Computed values

Task: estimate the PBEsol result for lithium niobate-type magnesium titanium trioxide ([0001] axis strained uniaxially by -1%).
Answer: average volume per atom 10.1 Å^3/atom
When unstrained MgTiO3 (R-3) is measured, the volume is 10.25 Å³/atom (diffraction).

Q: What does HSEsol give for Si4SnGe3 (P1)?
A: The average volume per atom is 22.2 Å^3/atom.